Computed values

According to r2SCAN, the (20-21) surface plane of Al3Pd2Pr (P6/mmm) has a work function φ of 3.84 eV.

According to DD-r2SCANH with spin-orbit coupling, In2PbK2O6 (C2/m) has a lowest direct band-to-band transition energy minus band gap in DD-r2SCANH of 0.05 eV.

According to r2SCAN, MgNi2Si (Fm-3m) has a formation enthalpy of -0.37 eV/atom.

According to r2SCAN, SrZnS4C4N4 (C2) (remark: without LO-TO splitting) has a maximum zone-center phonon frequency (no LO-TO splitting) of 2209 1/cm.

According to PET-OMAD, harmonic, on a structure that the potential relaxed and DFT didn't, PbTlBaH (P3m1) (element: Ba) has a lowest zone-center optical phonon frequency (MLIP, imaginary shown as negative) of 70 1/cm, an ω_max(Γ) (MLIP, no LO-TO splitting) of 759 1/cm, a minimum phonon frequency over cell-doubling q-points with a machine-learned interatomic potential (negative values denote imaginary frequencies) of 11 1/cm, a MLIP minimum phonon frequency ω_min (negative if imaginary, otherwise 0) of 0 1/cm, a maximum phonon frequency (machine-learning potential) of 900 1/cm and a mean phonon frequency ⟨ω⟩ (MLIP) of 207 1/cm.

At the an independent-particle absorption spectrum (PBEsol, shifted to HSE06's gap) level, TiBeCa3N4 (Pnna) (gap: HSE06, wavelength: 589, thickness: 500) shows a computed optical absorption edge minus bandgap of 0.14 eV, a refractive index n (λ = 589 nm) of 2.49 and a birefringence at 589 nm of 0.124.

According to r2SCAN, TlGeSbO6 (P312) has an electron DOS mass of 0.18 m_0, an electron effective mass in the lightest direction of 0.18 m_0, an electron effective mass in the heaviest direction of 0.19 m_0, a density of states effective mass of holes mdh of 14.15 m_0, a minimum eigenvalue of the hole effective-mass tensor of 1.65 m_0 and a hole effective mass in the heaviest direction of 16.22 m_0.

At the a calculation of effective masses (r2SCAN on HSE06+D3's structure, without spin-orbit coupling) level, Si4CH3Cl (P3) (remark: or more) shows an electron effective mass in the heaviest direction of 50 m_0.

At the phonons alone in r2SCAN, at 300 K level, LiPt2Hg (P4/mmm) shows an electron MFP at room temperature from r²SCAN of 13.7 nm.

According to r2SCAN, Pb2CaF6 (Immm) has a high-frequency relative permittivity of 2.88, a lowest optical phonon frequency of 58 1/cm and a highest phonon frequency of 395 1/cm.

According to r2SCAN+rVV10, Cd2Ba3As4 (C2/m) has a magnetic moment per atom of 0.00 μB per atom.

At the PBEsol with the coupling to phonons level, Al2CuLi (Fm-3m) shows an electronic specific heat coefficient γ of 2.55 mJ/(mol K²).

At the r2SCAN+rVV10 level, LiGeSbTe3 (P31) shows a computed Eg of 0.87 eV.

At the linear response in PBEsol level, YTe3 (Cmcm) shows a dimensionless e-ph coupling constant of 0.37.

According to r2SCAN+rVV10, Ac2Br5Cl (Amm2) has a magnetic moment per atom of 0.00 μB per atom.

According to linear response in PBEsol, CuHfSiAs (P4/nmm) has a dimensionless e-ph coupling constant of 0.18.

At the LDA level, RuSrSi (P4/nmm) shows a ρ_calc of 5.57 g cm⁻³ and a DOS at EF of 0.40 per eV per atom.

At the r2SCAN+rVV10 level, Cs2SiSb2 (Ibam) (remark: without LO-TO splitting) shows a maximum zone-center phonon frequency (no LO-TO splitting) of 362 1/cm.

At the the Wannier-Mott model (on r2SCAN's masses and permittivity) level, Li5SbS4 (Cmc21) shows an effective Bohr radius of the Mott-Wannier exciton of 15.9 Å and an excitonic binding energy EB from the Mott–Wannier model of 0.086 eV.

At the r2SCAN level, Rb3Au3Sb2 (R-3m) shows a ρ_calc of 6.73 g cm⁻³ and a cohesive energy of 2.75 eV/atom.

At the r2SCAN+rVV10 level, BeP2O6 (I-42m) shows a V/N of 15.1 Å^3/atom. In the lab, BeP2O6 (P21/c) shows a volume of 11.51 Å³/atom (diffraction).

According to PBE, from the optical spectrum, In3Ba (Pm-3m) (wavelength: 633, thickness: 10) has a Drude plasma frequency of 5.55 eV.

According to HSE06, CsBrF4 (C2/m) has a magnetic moment per atom of 0.00 μB per atom.

According to r2SCAN, KYO4C (P-6m2) has a ρ_calc of 3.51 g cm⁻³ and a cohesive energy of 5.93 eV/atom.

At the r2SCAN+D4 level, AgAuH2S2 (Cmme) shows a ρ_calc of 5.48 g cm⁻³.

According to HSE06, Cs2NiP2 (Cmcm) has a computed direct gap Eg^dir of 1.94 eV.

According to HSE06, chalcopyrite CuAlS2 (I-42d) has a computed direct gap Eg^dir of 3.16 eV. In experiments on CuAlS2 (I-42d), the band gap is 3.49 eV (chalcopyrite, 300 K, direct, electroreflectance).

At the r2SCAN level, BeTiSi (I41md) shows a ρ_calc of 3.65 g cm⁻³, a cohesive energy of 4.88 eV/atom and a DOS at EF of 0.121 per eV per atom.

According to r2SCAN+rVV10, YSeCl (Pmmn) has a formation enthalpy of -2.41 eV/atom.

According to r2SCAN+D4, ZrBrCl2 (Cmcm) has a magnetic moment per atom of 0.00 μB per atom.

At the r2SCAN level, InCdRh2 (Fm-3m) shows a resistivity ρ at 300 K of 3.7 micro-ohm cm.

According to r2SCAN+rVV10, TlPaOBr4 (C2/m) has a formation enthalpy of -1.93 eV/atom.